Computed values

rhombohedral AlScYLaO₆ (space group #146)
functional: MACE-MPA-0+D3(BJ) (machine-learned potential)
shear modulus (Hill average): 89.32 GPa
Young's modulus (Hill average): 227.7 GPa
elastic constant C11: 326.5 GPa
elastic constant C12: 133.2 GPa
elastic constant C13: 87.97 GPa
elastic constant C33: 262.3 GPa

monoclinic NbTaLa₂O₈ (space group #5), biaxially strained by -0.75% in the (100) plane
functional: SevenNet-l3i5 (machine-learned potential)
volume: 14.1 Å³ per atom

tetragonal V₂NbTiN₄ (space group #123), biaxially strained by +1% in the (110) plane
functional: PBEsol
density of states within about 0.2 eV of the Fermi level: 0.712 states/eV per atom
energy relative to the unstrained cell: 3.911 meV/atom
mean in-plane stress, positive in tension: 6.784 GPa

hexagonal chromium(II) sulfide (CrS) (space group #194), biaxially strained by +1.2% in the (0001) plane
functional: PBEsol
density of states within about 0.2 eV of the Fermi level: 0.733 states/eV per atom
mean Fermi velocity: 2.926 10⁵ m/s
largest spin moment on one atom: 2.378 μB
magnetocrystalline anisotropy (positive for an easy axis): -0.029 meV/atom
magnetocrystalline anisotropy per volume (positive for an easy axis): -0.347 MJ/m³
orbital moment of the most magnetic element: -0.017 μB
experiment: unstrained CrS (monoclinic, C2/c): ordered moment 3.4 μB (for Cr, neutron diffraction)

tetragonal ordered Hf₀.₅Ti₁.₅N (space group #99)
functional: PET-MAD-S 1.6 (machine-learned potential)
volume: 12.9 Å³ per atom

orthorhombic PtSeO₄ (space group #63)
functional: HSE06
theoretical band gap: 1.60 eV

wurtzite GeC (space group P63mc)
functional: PBEsol
remark: without LO-TO splitting
highest zone-center phonon frequency: 754 cm⁻¹

triclinic Au₂SnF₈ (space group #2)
functional: B3LYP
theoretical smallest direct gap: 3.337 eV

KYIn2Cl6 (space group R3), +4.5% shear strain between [1-100] and [0001]
functional: MACE-MPA-0 (machine-learned potential)
energy relative to the unstrained cell: 1.073 meV/atom
shear stress: 0.220 GPa

trigonal CrSnInCl₆ (space group #143), strained +4.5% in shear between [11̄00] and [112̄0]
functional: HSE06
remark: doubtful
hole mass (harmonic mean over directions): 1.933 m_e

hexagonal GaZnHf₄N₂ (space group #187)
functional: PBEsol
density of states within about 0.2 eV of the Fermi level: 0.307 states/eV per atom

orthorhombic ScLuSi₂ (space group #38)
functional: PBEsol
transverse speed of sound in a polycrystal: 3.414 km/s
elastic Debye temperature: 425.1 K

triclinic cadmium pyroarsenate (Cd₂As₂O₇) (space group #2), lattice parameters set to Mg₂As₂O₇ values
functional: r²SCAN
hole mass (harmonic mean over directions): 2.130 m_e
median energy of the optical transitions: 10.11 eV

triclinic C₄H₅N₃O₂ (space group #1), at 1 GPa
functional: optPBE-vdW
theoretical smallest direct gap: 1.972 eV

monoclinic Ni₃Fe₇ (space group #12), +1% [001] uniaxial strain
functional: HISS
net magnetic moment: 2.26 μB per atom
experiment: unstrained Fe0.7Ni0.3 (alloy): saturation moment per atom 2.272 μB (2 K, mean moment, mainly bcc with minor fcc before annealing)

rhombohedral SnTl₄Se₈ (space group #160)
functional: r²SCAN
density: 6.815 g/cm³
mean distance to the nearest neighbour: 2.708 Å
lattice constant a: 8.157 Å
lattice constant c: 19.89 Å
mean distance from the Tl site to its first shell of neighbours: 2.827 Å

MgZnTe2 (space group Pmn21), +2% uniaxial strain along [100]
functional: HSE06
longest distance from Zn to its first shell of neighbours: 2.703 Å
mean transverse strain: -0.577 %

trigonal Al₅InP₃Sb₃ (space group #156), biaxially strained by +1.6% in the (0001) plane
functional: r²SCAN
volume: 26.2 Å³ per atom

orthorhombic Ni₆PdIr₂Fe₃ (space group #25), biaxially strained by +1.2% in the (001) plane
functional: r²SCAN
density of states within about 0.4 eV of the Fermi level: 0.691 states/eV per atom
spin polarisation near the Fermi level: -30.27 %
largest spin moment on one atom: 3.222 μB

tetragonal Fe₂BaSe₄ (space group #87)
functional: LDA
remark: not the ground state
density of states within about 0.2 eV of the Fermi level: 0.800 states/eV per atom
largest spin moment on one atom: 0.000 μB
experiment: ordered moment 2.09 μB (for Fe, 2 K, neutron powder diffraction)

orthorhombic WLaO₄ (space group #65)
functional: PET-OMAD-S (machine-learned potential)
remark: doubtful: it relaxed to a cell whose proportions differ from the given one's by over 8%; without LO-TO splitting
highest zone-center phonon frequency: 807 cm⁻¹

alpha-PbO2-type tin dioxide (space group #60)
functional: HSE06
theoretical smallest direct gap: 3.084 eV
median energy of the optical transitions: 10.87 eV
experiment: SnO2 (Pbcn): band gap 3.74 eV (film, optical transmission)

rhombohedral Cr₆Zr₇ (space group #166)
functional: MACE-MPA-0 (machine-learned potential)
remark: without LO-TO splitting
highest zone-center phonon frequency: 189 cm⁻¹

hexagonal CuHfSi (space group #194)
functional: HSE12s
theoretical band gap: 0.00 eV